[optB88-vdW] SrCaBr₄ in P2/c: volume = 35 Å³/atom
[PBE] MnFeAs in P4/nmm: volume = 13 Å³/atom; vs experiment: volume = 14.00 Å³/atom (diffraction)
[PBE] CuFeF5 in P-1: volume = 13 Å³/atom
[r²SCAN+rVV10] NiHf₂Te₄ in Cm: volume = 28 Å³/atom
[r²SCAN+rVV10] UCuSb₂ in P2₁/m: volume = 23 Å³/atom
[r²SCAN+rVV10] PdCl2 in C2/m: volume = 23 Å³/atom; vs experiment: PdCl2 (Pnnm): volume = 23.33 Å³/atom (diffraction)
[r²SCAN] UIrPN in R3̄m: volume = 16 Å³/atom
[r²SCAN+U+rVV10] scacchite (MnCl2) in R-3m: volume = 23 Å³/atom
[r²SCAN] RbC₂O₄F in P4/mbm: volume = 17 Å³/atom
[PBEsol] La₄P₃ in I4̄3d: volume = 25 Å³/atom
[r²SCAN+rVV10] Lu₂CI₂ in P3̄m1: volume = 25 Å³/atom
[r²SCAN] nickel disulfide in R3̄m: volume = 16 Å³/atom; vs experiment: NiS2 (Pa-3): volume = 15.24 Å³/atom (135 K, diffraction)